- PbMgC2O6 (R32): r2SCAN meta-GGA total magnetic moment per atom 0.00 μ_B/atom
- Eu2PI (R-3m): r2SCAN+rVV10 average volume per atom 31.0 Å³/atom [observed: volume = 32.98 Å³/atom (diffraction)]
- (111) surface of copper after addition of 2 Cu and 1 Si (geometry 539894): PBEsol energy relative to the initial configuration 0.07 eV
- holmium tritelluride (Cmcm): r2SCAN+rVV10 average volume per atom 29.8 Å³/atom [observed: volume = 29.07 Å³/atom (300 K, diffraction)]
- cadmium dichloride (Pnnm): r2SCAN+D4 formation enthalpy -1.40 eV atom⁻¹ [observed: CdCl2 (R-3m): formation enthalpy = -389 kJ/mol, or -1.344 eV/atom (298 K)]
- CuGaO2, doped with 10^19.5 cm⁻³ Mg, grown at 625 °C with anion share 0.5 and copper share 1: r2SCAN log10 p (cm^-3) 18.90, acceptor transition level relative to the VBM 0.452 eV, chemical-potential supersaturation -0.715 eV
- NbICl (F-43m), (100)-oriented surface: r2SCAN+rVV10 semilocal IP 4.38 eV, E_vac − E_CBM (semilocal DFT) 2.80 eV
- HfO2: polar orthorhombic HfO2 with 2 O, 1 Zr and 2 H added, and 1 Hf removed, in charge state +2, structure f0a382: r2SCAN meta-GGA energy relative to the initial configuration -0.39 eV